Computed values

crystal & symmetry & system & theory & V/N [Å^3/atom] & measured \\
\hline
Ag2CdSiSe4 & Fmm2 & - & DFT-PBE & 27 & - \\
BaCdFeH6 & F-43m & - & DFT (LDA) & 10 & - \\
BiNiO3 (bismuth nickelate) & R3c & biaxially strained by +0.8% in the (0001) plane & revPBE & 12 & - \\
KNbO3 (potassium niobate) & Amm2 & - & DFT-PBE & 13 & volume 12.94 Å³/atom (diffraction) \\
Pd3Hg & Pm-3m & - & PET-OMAD-S (machine-learned potential) & 16 & - \\
antiperovskite Sc3InN & Pm-3m & - & DFT-PBEsol & 17 & volume 17.60 Å³/atom (diffraction) \\
InI (indium(I) iodide) & Cmcm & - & DFT-r2SCAN & 38 & volume 37.35 Å³/atom (diffraction) \\
MnFe2Co & Pmmm & -0.75% axial strain in the [100] direction & DFT-PBE & 11 & - \\
VMoN2 & Pmm2 & - & MACE-MPA-0 (machine-learned potential) & 9 & - \\
Zn5Si & R32 & - & PET-OMat-S (machine-learned potential) & 16 & - \\
BiSbS3 & C2 & biaxially strained by +1.2% in the (100) plane & DFT-PBE & 29 & - \\
TiW & Pm-3m & - & PET-OMAD-S (machine-learned potential) & 15 & - \\
CuAlSiO4 & I2_12_12_1 & at 3 GPa & MACE-MPA-0 (machine-learned potential) & 11 & - \\
GeSn5N8 & F-43m & - & SCAN & 13 & - \\
TiO2 (titanium dioxide) & P3_221 & - & Buckingham (force field) & 21 & TiO2 (P42/mnm): volume 10.41 Å³/atom (diffraction) \\
MnFePtNi & Cmmm & at 3 GPa & PET-OMat-S (machine-learned potential) & 12 & - \\
CoNiSnSi & P4mm & - & AM05 & 13 & - \\
CsMgBr3 (cesium magnesium bromide) & P6_3/mmc & - & DFT-PBEsol & 32 & - \\
ZrO2 & P42/nmc & - & DFT-PBEsol & 11 & volume 11.16 Å³/atom (diffraction) \\
Y2GaN3 & P3m1 & - & DFT-PBEsol & 16 & - \\
ZnGeN2 (zinc germanium nitride) & R3m & - & DFT-PBE & 12 & ZnGeN2 (Pna21): volume 11.40 Å³/atom (diffraction) \\
In4AlAs5 & I-4m2 & - & DFT-PBEsol & 27 & - \\
InGa4P5 & Imm2 & +4.5% axial strain in the [100] direction & DFT-PBE & 22 & - \\
Cu2CoSnSe4 & C2 & +2% biaxial strain in the (001) plane & DFT-PBE & 24 & unstrained Cu2CoSnSe4 (I-42m): volume 22.72 Å³/atom (diffraction) \\